DFT results

With DFT-PBEsol, we obtain for Ca3Sn2O7 [No. 139] an average volume per atom of 13 Å³ per atom. With DFT-r2SCAN, we obtain for K4CuCl5 [No. 160] an average volume per atom of 36 Å³ per atom. Calculations on MgHfN2 [No. 156] with DFT-PBEsol yield an average volume per atom of 12 Å³ per atom. Calculations on KNaMnH6 [No. 129] with DFT (LDA) yield an average volume per atom of 12 Å³ per atom. With DFT-HSE06, we obtain for LaFeIrAsP [C222] an average volume per atom of 17 Å³ per atom. Calculations on C10H6N2O4 [No. 2] (at a pressure of 1.5 GPa) with r²SCAN+D4 yield an average volume per atom of 9 Å³ per atom. In experiments on C10H6N2O4 (P-1) at ambient pressure, the volume is 10.78 Å³/atom (diffraction). Calculations on Co7Au2 [No. 162] with DFT-r2SCAN yield an average volume per atom of 13 Å³ per atom. Calculations on SrO2 [Pnma] with DFT-r2SCAN yield an average volume per atom of 17 Å³ per atom. As measured, SrO2 (I4/mmm) has a volume of 13.76 Å³/atom (diffraction). With DFT-PBEsol, we obtain for Ca3Mg3In2Ga [No. 189] an average volume per atom of 26 Å³ per atom. With DFT-PBEsol, we obtain for ScGaAl2O6 [No. 164] an average volume per atom of 10 Å³ per atom. With r²SCAN+SOC, we obtain for TiMoGe2Si2 [No. 22] an average volume per atom of 15 Å³ per atom. Calculations on CuAsN2 [P1] with PET-MAD-S 1.6 (machine-learned potential) yield an average volume per atom of 12 Å³ per atom. Calculations on D03 Fe3Si with DFT-r2SCAN (remark: doubtful) yield an average volume per atom of 11 Å³ per atom. Experimentally, Fe3Si (Fm-3m) has a volume of 11.34 Å³/atom (diffraction). Calculations on CuPt-type CuGaS2 with DFT-r2SCAN yield an average volume per atom of 19 Å³ per atom. In the lab, CuGaS2 (I-42d) shows a volume of 18.72 Å³/atom (diffraction). Calculations on Nb2Co4Pt3 [No. 164] with DFT-r2SCAN (remark: doubtful) yield an average volume per atom of 14 Å³ per atom. Calculations on Fe4CoPt3 [No. 123] with DFT-r2SCAN yield an average volume per atom of 13 Å³ per atom.